Simulation summary

Compound, Symmetry, System, Theory, Remark, Result, measured
wurtzite gallium(III) nitride, -, +2.25% shear strain between [1-100] and [11-20], DFT (PBEsol), -, lowest q = 0 optical phonon frequency ν_opt (minus sign if imaginary) 136.1 1/cm, -
RbIn4, I4/mmm, -, HSEsol, -, N(E) within ~0.2 eV of EF 0.275 states/eV per atom, -
BrPbTeTl, R3m, -, MGGAC, -, calculated lowest direct band-gap energy E_dir 1.545 eV, -
B2NRh2Sr, I4/mmm, -, MS2, -, atomic volume 12 A^3/atom, -
Ga4InP5, R3m, -, SOGGA, -, ΔEf -0.3 eV/atom, -
AlO6Pb2Ta, R-3, -, DFT (PBEsol), -, single-crystal elastic constant C13 114.2 GPa; single-crystal elastic constant C33 334.1 GPa; single-crystal elastic constant C44 90.28 GPa; Hill-averaged Poisson ratio 0.280; longitudinal sound speed in the polycrystalline material 5.643 km s⁻¹; shear sound speed (polycrystalline) 3.121 km s⁻¹, -
Au2AgSn, P4/mmm, -, DFT (PBEsol), -, ΔEf -0.1 eV/atom, -
O6PbSW, P3, -, rMS-RPBEl, -, calculated band gap 3.0 eV, -
HfTe2, I4/mmm, -, rVV10, -, ΔEf -0.1 eV/atom, -
H4Li3NaSe4, C2, -, PET-MAD-S 1.6+D3(BJ) (machine-learned potential), -, ΘD (elastic) 207.9 K, -
niobium trialuminide (NbAl3), P4/mmm, -, DFT-LDA, -, atomic volume 16 A^3/atom, -
CdZnIn4O8, R3m, +0.8% biaxial strain in the (0001) plane, MACE-MPA-0 (machine-learned potential), without LO-TO splitting, highest-frequency Γ mode without LO–TO splitting 583 1/cm, -
delafossite YCuO2, R-3m, -, DFT-LDA, -, ΔEf -2.6 eV/atom, -
CuNiP2, P-3m1, -, DFT-LDA, -, atomic volume 13 A^3/atom, -
Cu2GaZr, Fm-3m, -0.75% uniaxial strain along [111], optB88-vdW, -, N(E) within ~0.2 eV of EF 0.307 states/eV per atom; Fermi-surface average of vF 7.283 10⁵ m/s; elastic strain energy 0.494 meV atom⁻¹; stress along the uniaxial loading direction (positive for tension) -1.482 GPa, -
CaMoSe4, I41/a, -, PET-OMAD-S (machine-learned potential), -, atomic volume 26 A^3/atom, -
O8SiSn6, F-43m, -, DFT (PBEsol), -, me* 0.45 m_e, -
I2NaO6Rb, Pm, -, HSE12s, -, me* 0.51 m_e, -
N4TeZn3, I-42m, -, HLE17, -, direction-averaged hole mass mh (harmonic mean) 0.371 m_e, -
boron arsenide (BAs), R-3m, on the lattice of BP, GW (G0W0 from PBEsol), -, calculated band gap 1.0 eV, "unstrained BAs (zincblende, F-43m): band gap = 1.83 eV (single crystal, UV-Vis transmission)"
OTi3, R-3c, -, HSE06 hybrid DFT, -, lowest q = 0 optical phonon frequency ν_opt (minus sign if imaginary) 166.6 1/cm, -
N5Ti4, I4/m, -, HSE06 hybrid DFT, -, calculated band gap 0.0 eV, -
MgScZr4, Cmmm, -, r2SCAN meta-GGA, -, atomic volume 23 A^3/atom, -
In3GaAl2N6, P3m1, -, MACE-MPA-0 (machine-learned potential), -, ΔEf -0.5 eV/atom, -
CoMg4Pt3Sb4, P-43m, -, DFT-LDA, doubtful: it includes the strain energy of another functional's geometry, ΔEf -0.6 eV/atom, -
ZrTe, P-6m2, -0.75% uniaxial strain along [11-20], r2SCAN meta-GGA, without LO-TO splitting, highest-frequency Γ mode without LO–TO splitting 204 1/cm, -
zinc-blende GeSi, -, -, r2SCAN meta-GGA, -, average lattice thermal conductivity at room temperature 132.0 W/m-K; mean κ_lat of the monoisotopic crystal at room temperature 199.7 W/m-K, -
Ge2HfV2Zr, P4mm, -, vdW-DF2, -, atomic volume 18 A^3/atom, -
Hf3Sb, Pm-3n, -, r2SCAN meta-GGA, -, N(E) within ~0.2 eV of EF 1.111 states/eV per atom, -
CaGePRh2, I4mm, -, DFT (PBEsol), -, in-plane ρλ product 16.48 10⁻¹⁶ Ω m²; ρλ product along [001] 14.49 10⁻¹⁶ Ω m²; Hill-averaged Poisson ratio 0.276; longitudinal sound speed in the polycrystalline material 5.580 km s⁻¹; shear sound speed (polycrystalline) 3.106 km s⁻¹; ΘD (elastic) 405.0 K, -
Ag2LaZn, R-3m, -, DFT (PBEsol), -, electron-phonon resistivity at 300 K 38 μΩ-cm, -
Ag2CuSn, P2/m, on the lattice of Ag2CuAl, HISS, -, calculated band gap 0.0 eV, -